Computed values

formula	space group	case	measured	theory	remark	result
Mg3S2Se	P3m1, trigonal	tellurium replacing sulfur (Te_S) (site 2 of 2), 1 out of 8	-	PBE0@PBE	-	calculated maximum gap around the Fermi energy 4.165 eV; calculated energy gap between occupied and unoccupied states 4.165 eV
MnAu2Al	Fm-3m	(110) surface, 6.8 Å film	-	GGA-PBE	-	surface formation energy 1.0 J/m2
TiGeSi(100) slab	Fdd2, orthorhombic	film thickness 6.1 Å	-	r2SCAN meta-GGA	-	work function 4.0 eV
AlGa2Nb3N8	Pm, monoclinic	-	-	SevenNet-l3i5 (machine-learned potential)	-	Voigt–Reuss–Hill shear modulus 31.94 GPa; Young's modulus (Voigt–Reuss–Hill average) 85.60 GPa; maximum phonon frequency at Γ (simulation cell) 857.7 cm^-1; excess enthalpy over a mechanical mixture of Pm Ga3Nb3N8 and Pm Al3Nb3N8 -3.535 meV atom⁻¹; isotropic Poisson ratio (VRH) 0.340; longitudinal wave speed cL in a polycrystal 5.312 km/s
TlTaS3(010) slab	Pnma, orthorhombic	film thickness 3.5 Å	-	r2SCAN meta-GGA	-	surface formation energy 0.2 J/m2
GeBi2Te4	-	neutral vacancy on the bismuth sublattice (V_Bi) (site 2 of 2) in a sheet, 28-atom simulation cell, biaxially strained in-plane by +1%	-	GGA-PBEsol	doubtful: the moment doesn't fit the electron count, so bands are partly filled on this k-mesh	total spin moment ms of the cell 0.783 Bohr magnetons; highest spin magnetic moment among all atomic sites 0.116 Bohr magnetons
SnGeSTe	R3m, rhombohedral	-	-	PET-MAD-S 1.6 (machine-learned potential)	doubtful: it relaxed to a cell whose proportions differ from the given one's by over 8%	min. optical phonon freq. at Γ (imag. as negative) 50.13 cm^-1
Cu7Ni	Fm-3m, cubic	-	-	vdW-DF-cx	-	DOS near EF (about ±0.4 eV) 0.358 states/eV per atom
CaCl2-type CaBr2	Pnnm	-	volume 32.74 Å³/atom (diffraction)	PET-MAD-S 1.6 (machine-learned potential)	-	mean atomic volume 33 A^3/atom
AlInGa4As6(010) slab	Cm, monoclinic	film thickness 18.2 Å	-	GGA-PBEsol	-	mean nearest-neighbour (NN) spacing 2.454 Å; separation of the film's two opposite outermost atomic planes 17.03 Å; shortest interatomic distance d_min 2.417 Å
CoNiCuAl3(010) slab	Amm2, orthorhombic	film thickness 6.1 Å	-	r2SCAN meta-GGA	-	DOS near EF (about ±0.2 eV) 0.430 states/eV per atom
rock-salt NaBr	Fm-3m	(110) surface, 8.5 Å film	NaBr (Fm-3m): surface energy 0.178 J/m² ((001) face, extrapolated to 0 K, cleavage or contact angle)	PET-MAD-S 1.6 (machine-learned potential)	-	surface formation energy 0.3 J/m2